Calculated properties

We ran r²SCAN+U on Ba$_{3}$Fe$_{2}$O$_{6}$ (space group I4/mmm) and found that its ΔH$_{f}$ is -2.5 eV atom⁻¹.
When alpha-Na$_{2}$MoO$_{4}$ is calculated with r²SCAN, the ΔH$_{f}$ is -2.2 eV atom⁻¹. When it is measured, the formation enthalpy is -1534.3 kJ/mol, or -2.2717 eV/atom (cubic, 298 K).
We ran r²SCAN on ZnC2O4 (space group P21/c) and found that its ΔH$_{f}$ is -1.3 eV atom⁻¹. Measurements on ZnC2O4 (P21/c) find a formation enthalpy of -984.7 kJ/mol (powder).
When Ti$_{3}$AlC$_{4}$ (space group Pm$\bar{3}$m) is calculated with r²SCAN, the ΔH$_{f}$ is -0.6 eV atom⁻¹.
We ran r²SCAN+rVV10 on As$_{2}$S$_{5}$ (space group C2/c) and found that its ΔH$_{f}$ is -0.1 eV atom⁻¹. In the lab, As2S5 (amorphous) shows a formation enthalpy of -146 kJ/mol (298.15 K).
When SrHCl (space group P4/nmm) is calculated with r²SCAN, the ΔH$_{f}$ is -1.8 eV atom⁻¹.
When NaCl-type GaN is calculated with r²SCAN, the ΔH$_{f}$ is -0.2 eV atom⁻¹. Experimentally, GaN (P63mc) has a formation enthalpy of -37.7 kcal/mol (N2 equilibrium pressure).
We ran r²SCAN on BaV$_{2}$O$_{6}$ (space group C2/m) and found that its ΔH$_{f}$ is -2.8 eV atom⁻¹. Measurements on BaV2O6 (C222) find a formation enthalpy of -2282 kJ/mol (298 K).